First-principles data

compound  space group  method  remark  result  experimental value
Zn₂Hg₂S₃Se  P3m1, trigonal  PBE  -  G_Hill 20.44 GPa; Young's modulus E in the Hill approximation 54.64 GPa; elastic stiffness constant C11 80.78 GPa; elastic stiffness constant C12 43.28 GPa; elastic stiffness constant C13 37.66 GPa  -
SnCuAg₂  Pmn2₁, orthorhombic  PET-OMat-S (machine-learned potential)  -  G_Hill 18.75 GPa; Young's modulus E in the Hill approximation 52.23 GPa; VRH Poisson's ratio 0.393; polycrystalline longitudinal elastic wave velocity vl 3.385 km s⁻¹; polycrystalline shear wave velocity 1.422 km s⁻¹; ΘD (elastic) 183.3 K  -
CdK₄As₂  R3̄m, rhombohedral  PBEsol  -  G_Hill 7.80 GPa; Young's modulus E in the Hill approximation 20.11 GPa; elastic stiffness constant C11 28.51 GPa; elastic stiffness constant C12 9.21 GPa; elastic stiffness constant C13 7.40 GPa; elastic stiffness constant C33 38.43 GPa  -
PdCoGeSi  P4mm, tetragonal  MACE-MPA-0 (machine-learned potential)  -  G_Hill 44.33 GPa; Young's modulus E in the Hill approximation 120.8 GPa; elastic stiffness constant C11 165.6 GPa; elastic stiffness constant C12 145.5 GPa; elastic stiffness constant C13 111.1 GPa; elastic stiffness constant C33 268.0 GPa  -
In₂AuNi₂  P3m1, trigonal  MACE-MPA-0 (machine-learned potential)  -  G_Hill 38.07 GPa; Young's modulus E in the Hill approximation 101.6 GPa; elastic stiffness constant C11 148.0 GPa; elastic stiffness constant C12 90.94 GPa; elastic stiffness constant C13 58.87 GPa; elastic stiffness constant C33 205.2 GPa  -
MgGeO₃  C2/m, monoclinic  rigid-ion Morse (force field)  -  G_Hill 31.43 GPa; Young's modulus E in the Hill approximation 88.28 GPa; VRH Poisson's ratio 0.404; polycrystalline longitudinal elastic wave velocity vl 6.600 km s⁻¹; polycrystalline shear wave velocity 2.644 km s⁻¹; ΘD (elastic) 404.6 K  MgGeO3 (ilmenite structure, R-3): longitudinal speed of sound 7.97 km/s (polycrystal), transverse speed of sound 4.21 km/s (polycrystal)
AlSb  F-43m  PBE  -  G_Hill 29.16 GPa; Young's modulus E in the Hill approximation 73.23 GPa; elastic stiffness constant C11 77.40 GPa; elastic stiffness constant C12 36.26 GPa; elastic stiffness constant C44 36.83 GPa; VRH Poisson's ratio 0.256  shear modulus 32.5 GPa (isotropic average), Young's modulus 79.4 GPa (zincblende, isotropic polycrystal average), C11 89.4 GPa (cubic ZnS structure), C12 44.2 GPa (300 K), C44 41.55 GPa (sphalerite, 300 K, ultrasonic wave propagation), Poisson's ratio 0.268 (isotropic average of measured elastic constants)
1T-HfSe₂  P3̄m1, trigonal  PBE+D3(BJ)  -  G_Hill 27.26 GPa; Young's modulus E in the Hill approximation 65.70 GPa; elastic stiffness constant C11 121.8 GPa; elastic stiffness constant C12 23.95 GPa; elastic stiffness constant C13 8.99 GPa; elastic stiffness constant C33 46.58 GPa  -
Al₂AgTi  P4/mmm, tetragonal  EAM (force field)  doubtful: it relaxed to a cell whose proportions differ from the given one's by over 8%  G_Hill 22.02 GPa; Young's modulus E in the Hill approximation 60.13 GPa; elastic stiffness constant C11 132.9 GPa; elastic stiffness constant C12 49.38 GPa; elastic stiffness constant C13 61.85 GPa; elastic stiffness constant C33 78.06 GPa  -
Ga₅AlPAs₂Sb₃  Pm, monoclinic  PET-OMat-S (machine-learned potential)  -  G_Hill 33.54 GPa; Young's modulus E in the Hill approximation 83.00 GPa; maximum zone-centre phonon frequency ω_max of the modelled cell 337.4 cm⁻¹; ΔH_mix relative to Ga₆PAs₂Sb₃ (Pm) and Al₆PAs₂Sb₃ (Pm) 8.441 meV atom⁻¹; VRH Poisson's ratio 0.237; Vickers hardness HV from an empirical formula 5.064 GPa  -
SnGe₄Te₅  Cm, monoclinic  MACE-MPA-0 (machine-learned potential)  -  G_Hill 13.90 GPa; Young's modulus E in the Hill approximation 35.92 GPa; VRH Poisson's ratio 0.292  -
ScGaO3  R32  SevenNet-l3i5 (machine-learned potential)  -  G_Hill 74.52 GPa; Young's modulus E in the Hill approximation 196.6 GPa; elastic stiffness constant C11 310.7 GPa; elastic stiffness constant C12 148.5 GPa; elastic stiffness constant C13 116.4 GPa; elastic stiffness constant C33 261.3 GPa  -
AlBiTi₂O₆  R3, rhombohedral  SevenNet-0 (machine-learned potential)  -  G_Hill 47.34 GPa; Young's modulus E in the Hill approximation 128.4 GPa; elastic stiffness constant C11 232.2 GPa; elastic stiffness constant C12 123.9 GPa; elastic stiffness constant C13 107.6 GPa; elastic stiffness constant C33 198.6 GPa  -
PdMnSi  P6̄2m, hexagonal  MACE-MPA-0 (machine-learned potential)  -  G_Hill 57.10 GPa; Young's modulus E in the Hill approximation 149.8 GPa; elastic stiffness constant C11 216.8 GPa; elastic stiffness constant C12 88.22 GPa; elastic stiffness constant C13 114.1 GPa; elastic stiffness constant C33 142.3 GPa  -
Sc₃InYN₅  Cm, monoclinic  PET-MAD-S 1.6 (machine-learned potential)  -  G_Hill 125.0 GPa; Young's modulus E in the Hill approximation 303.4 GPa; maximum zone-centre phonon frequency ω_max of the modelled cell 606.4 cm⁻¹; ΔH_mix relative to Y₂Sc₃N₅ (C2/m) and In₂Sc₃N₅ (C2/m) -10.03 meV atom⁻¹; VRH Poisson's ratio 0.213; polycrystalline longitudinal elastic wave velocity vl 7.877 km s⁻¹  -
HfGeSiN4  Cc  PET-OMAD-S (machine-learned potential)  -  G_Hill 77.85 GPa; Young's modulus E in the Hill approximation 203.8 GPa; maximum zone-centre phonon frequency ω_max of the modelled cell 882.4 cm⁻¹; VRH Poisson's ratio 0.309; polycrystalline longitudinal elastic wave velocity vl 6.355 km s⁻¹; polycrystalline shear wave velocity 3.340 km s⁻¹  -
Ga₅N₂P₂As  R3m, rhombohedral  PET-OMAD-S (machine-learned potential)  -  G_Hill 47.44 GPa; Young's modulus E in the Hill approximation 122.3 GPa; elastic stiffness constant C11 156.1 GPa; elastic stiffness constant C12 67.13 GPa; elastic stiffness constant C13 53.65 GPa; elastic stiffness constant C33 211.9 GPa  -
In5GaAl2P6Sb2  Pm  MACE-MPA-0+D3(BJ) (machine-learned potential)  -  G_Hill 21.97 GPa; Young's modulus E in the Hill approximation 59.39 GPa; maximum zone-centre phonon frequency ω_max of the modelled cell 410.5 cm⁻¹; ΔH_mix relative to In₃AlP₃Sb (R3m) and Ga₃AlP₃Sb (R3m) 16.34 meV atom⁻¹; VRH Poisson's ratio 0.352; Vickers hardness HV from an empirical formula 3.318 GPa  -
Ta₄CN  P2₁/m, monoclinic  PET-OMat-S (machine-learned potential)  -  G_Hill 105.3 GPa; Young's modulus E in the Hill approximation 276.9 GPa; maximum zone-centre phonon frequency ω_max of the modelled cell 657.4 cm⁻¹; VRH Poisson's ratio 0.314; polycrystalline longitudinal elastic wave velocity vl 5.069 km s⁻¹; polycrystalline shear wave velocity 2.640 km s⁻¹  -
ZnCdMg₂Te₂O₂  Pm, monoclinic  PBEsol  -  G_Hill 21.94 GPa; Young's modulus E in the Hill approximation 58.73 GPa; maximum zone-centre phonon frequency ω_max of the modelled cell 562.1 cm⁻¹; VRH Poisson's ratio 0.339; polycrystalline longitudinal elastic wave velocity vl 4.069 km s⁻¹; polycrystalline shear wave velocity 2.011 km s⁻¹  -
AlCu₂Ag₂  R3m, rhombohedral  EAM (force field)  -  G_Hill 32.12 GPa; Young's modulus E in the Hill approximation 87.83 GPa; elastic stiffness constant C11 169.3 GPa; elastic stiffness constant C12 89.60 GPa; elastic stiffness constant C13 78.92 GPa; elastic stiffness constant C33 160.4 GPa  -
Zn₂MgSi₃N₆  Cm, monoclinic  PET-OMat-S+D3(BJ) (machine-learned potential)  -  G_Hill 89.64 GPa; Young's modulus E in the Hill approximation 228.1 GPa; maximum zone-centre phonon frequency ω_max of the modelled cell 1018 cm⁻¹; ΔH_mix relative to ZnSiN₂ (R3m) and MgSiN₂ (R3m) -9.585 meV atom⁻¹  -
Sn₂Cu₂AuPd  I4mm, tetragonal  PET-OMAD-S (machine-learned potential)  -  G_Hill 29.44 GPa; Young's modulus E in the Hill approximation 81.25 GPa; elastic stiffness constant C11 143.8 GPa; elastic stiffness constant C12 93.60 GPa; elastic stiffness constant C13 100.2 GPa; elastic stiffness constant C33 138.3 GPa  -
InAl2GaAs3Sb  Cm  PBEsol  -  G_Hill 32.90 GPa; Young's modulus E in the Hill approximation 83.59 GPa; maximum zone-centre phonon frequency ω_max of the modelled cell 357.1 cm⁻¹; ΔH_mix relative to InGa₃As₃Sb (Cm) and InAl₃As₃Sb (Cm) 11.15 meV atom⁻¹; VRH Poisson's ratio 0.271; Vickers hardness HV from an empirical formula 4.967 GPa  -